Calculated properties

crystal, space group, case, experiment, theory, remark, result
TaNb3Fe4Ru4Al4, P-43m, -, -, HSE06, -, calculated band gap with spin-orbit coupling 0.76 eV
B2O3, Pbcn, -, B2O3 (Cmc21): bulk modulus = 169.9 GPa (XRD equation of state), r²SCAN, -, bulk modulus 164 GPa
InMg4AsTe4, "Cmc2_1, No. 36", -, -, derived from a search for surface states (r2SCAN), may differ on a face or cut of like energy, share of the crystal's semilocal gap that the face keeps 100 %
Co-Ni-Pt compound Co3Ni2Pt, "P-1, No. 2", -, -, r²SCAN, -, volume 11.6 Å³/atom
LuRhO3 (lutetium rhodium oxide), "Pnma, No. 62", "(1 1 2) surface, on: cation", -, r²SCAN, with the H2O split, adsorption energy of H2O on a metal or metalloid ion -2.77 eV; adsorption energy of H2O on a metal or metalloid ion less that of NH3 -0.71 eV
K3Na2In4I9 (potassium sodium indium iodide), "Immm, No. 71", -, -, r2SCAN+rVV10, -, density 4.30 g/cm³; energy above competing phases 17 meV/atom; cohesive energy 2.70 eV/atom
CaMg2Te3 (calcium magnesium telluride), "P6_3/mmc, No. 194", -, -, a search for surface states (r2SCAN+rVV10), may differ on a face or cut of like energy, calculated part of the gap that surface states fill 0.32 eV; calculated reach of filled surface states into the gap 0.29 eV; calculated reach of empty surface states into the gap 0.03 eV
LaNd2TaO7 (lanthanum neodymium tantalum oxide), "Cmcm, No. 63", -, -, HSE06, 4f moments left out, net magnetic moment 0.00 μB/atom